DFT results

RuO2 in P42/mnm; PBE; V/N: 10.7 Å^3/atom; vs measured: volume 10.46 Å³/atom (diffraction)
B2 MnNi; CHGNet 0.3.0 (machine-learned potential); V/N: 12.4 Å^3/atom; vs measured: volume 13.23 Å³/atom (diffraction)
trigonal CrVS2Se2 in P3m1, no. 156; r²SCAN+rVV10; V/N: 18.3 Å^3/atom
Mo2SSe3 in P-3m1, -0.8% biaxial strain in the (0001) plane; PBE+D3(BJ); V/N: 18.9 Å^3/atom
orthorhombic barium metatitanate in Amm2, no. 38, +3% strain applied along the [010] axis; SCAN; V/N: 13.4 Å^3/atom; vs measured: unstrained BaTiO3 (Amm2): volume 12.87 Å³/atom (diffraction)
tetragonal intermetallic Co3Pt2Mn2 in I4/mmm, no. 139; PBE; V/N: 12.3 Å^3/atom
monoclinic TlMnFeF6 (thallium manganese iron fluoride) in C2/c, no. 15; PBE+U; V/N: 17.1 Å^3/atom
PbS in F-43m; rev-vdW-DF2; V/N: 35.9 Å^3/atom; vs measured: PbS (Fm-3m): volume 26.06 Å³/atom (250 K, diffraction)
trigonal In6SbAs5 in P3m1, no. 156; MACE-MPA-0 (machine-learned potential); V/N: 30.8 Å^3/atom
fcc elemental barium; PBEsol; V/N: 58.8 Å^3/atom; vs measured: Ba (Im-3m): volume 62.50 Å³/atom (5 K, diffraction)
hexagonal Mn2SeTe in P-6m2, no. 187, (11-20) plane strained biaxially by +1%; PET-OMat-S (machine-learned potential); V/N: 21.5 Å^3/atom
tetragonal CaRuO2S in P4/mmm, no. 123; SevenNet-l3i5 (machine-learned potential); V/N: 15.0 Å^3/atom
ScB4N5 in R3m; PET-OMat-S (machine-learned potential); V/N: 7.3 Å^3/atom
GeO2 in Ima2; revPBE+D3(BJ); V/N: 18.8 Å^3/atom; vs measured: GeO2 (P42/mnm): volume 9.26 Å³/atom (diffraction)
NaSr2LaTi4O12 in P-42m; PBE; V/N: 12.0 Å^3/atom
hexagonal germanium in P6_3/mmc, no. 194; r²SCAN; V/N: 18.8 Å^3/atom; vs measured: Ge (Fd-3m): volume 22.64 Å³/atom (298 K, diffraction)
monoclinic SiGe5N8 in Pm, no. 6, (001) plane strained biaxially by -1.2%; CHGNet 0.3.0 (machine-learned potential); V/N: 12.3 Å^3/atom
L12 ZrIr3 in Pm-3m, no. 221; MACE-MPA-0 (machine-learned potential); V/N: 15.9 Å^3/atom; vs measured: volume 15.29 Å³/atom (diffraction)
hexagonal RuVCN in P6_3mc, no. 186; PBEsol; V/N: 9.3 Å^3/atom
tetragonal intermetallic LaMnGa2 in P4/mmm, no. 123, (001) plane strained biaxially by -2.4%; PBEsol; V/N: 18.5 Å^3/atom
ZrWMo2N4 in P-3m1; SevenNet-l3i5 (machine-learned potential); V/N: 10.8 Å^3/atom
cubic LiMn2Se4 (lithium manganese selenide) in Fd-3m, no. 227; SevenNet-0 (machine-learned potential); V/N: 21.5 Å^3/atom
Ti3CoPd2Ge3 in Amm2; PBE; V/N: 15.2 Å^3/atom
GeTi2O6 in C2; MACE-MPA-0+D3(BJ) (machine-learned potential); V/N: 16.6 Å^3/atom
1T-PtSe2 in P-3m1, +2.4% biaxial strain in the (0001) plane; LDA; V/N: 19.7 Å^3/atom; vs measured: unstrained PtSe2 (P-3m1): volume 20.18 Å³/atom (diffraction)
orthorhombic HfTiGe2 (hafnium titanium germanide) in Pmma, no. 51; PBEsol; V/N: 16.9 Å^3/atom
rhombohedral In2Ga3PSb4 in R3m, no. 160; WC; V/N: 29.8 Å^3/atom
trigonal Ga2AlSb3 (gallium aluminum antimonide) in P3m1, no. 156; PBEsol; V/N: 28.8 Å^3/atom
titanium(III) nitride; LDA; V/N: 9.1 Å^3/atom; vs measured: volume 9.49 Å³/atom (diffraction)
monoclinic Si4GeSn3 in P2, no. 3, (001) plane strained biaxially by -1%; GFN1-xTB (tight binding); V/N: 24.6 Å^3/atom
MgMn2S4 in Fd-3m, -4.5% uniaxial strain along [110]; LDA; V/N: 16.3 Å^3/atom
GeSb2Se2Te2 in Imm2, at 1 GPa; SevenNet-l3i5 (machine-learned potential); V/N: 29.1 Å^3/atom